Calculated properties

Within HSE06, Nd4InSbS9 (space group No. 96) (on the r2SCAN structure) (remark: 4f levels left out) is found to have a calculated E_g (direct) of 3.12 eV.

Within HSE06, KY(TeO3)2 (space group Pnma) (on the r2SCAN structure) is found to have a calculated E_g (direct) of 4.23 eV.

stephanite (Ag5SbS4) was studied in r²SCANh, where its calculated E_g (direct) equals 1.60 eV. When it is measured, the band gap is 1.62 eV (stephanite, powder, diffuse reflectance spectroscopy).

MgAgAs-type ErPdSb was studied in r²SCANh (remark: 4f levels left out), where its calculated E_g (direct) equals 1.42 eV.

Within B3LYP, trigonal tellurium (space group No. 152) (on the r2SCAN+rVV10 structure) is found to have a calculated E_g (direct) of 1.02 eV. As measured, Te (P3121) has a band gap of 0.33 eV.

Within DD-r²SCANH with spin-orbit coupling, demicheleite-(Br) (bismuth sulfobromide) (on the r2SCAN+rVV10 structure) is found to have a calculated E_g (direct) of 2.36 eV. In experiments on BiSBr (Pnma), the smallest direct gap is 2.25 eV (nanostructure, optical absorption).

Cs2Ag2TiS4 (space group P42/mcm) (on the r2SCAN+rVV10 structure) was studied in CAM-B3LYP, where its calculated E_g (direct) equals 5.69 eV.

Within HSE06, corrected for spin-orbit coupling, tetragonal red lead is found to have a calculated E_g (direct) of 2.14 eV.

Within HSE06, wurtzite-derived zinc silicon nitride is found to have a calculated E_g (direct) of 5.16 eV.

rock-salt sodium chloride (space group No. 225) was studied in HSEsol, where its calculated E_g (direct) equals 6.45 eV. In the lab, it shows a band gap of 8.5 eV (NaCl structure, approximate value).

Within r²SCANh, chalcostibite copper antimony disulfide is found to have a calculated E_g (direct) of 1.54 eV. As measured, CuSbS2 (Pnma) has a smallest direct gap of 1.6 eV (300 K, optical absorption).

CuSiO3·H2O (space group No. 148) was studied in RPBE, where its calculated E_g (direct) equals 0.97 eV. In experiments on it, the band gap is 3.8 eV (rhombohedral dioptase, hexahydrate, powder, 300 K, UV-VIS reflectance).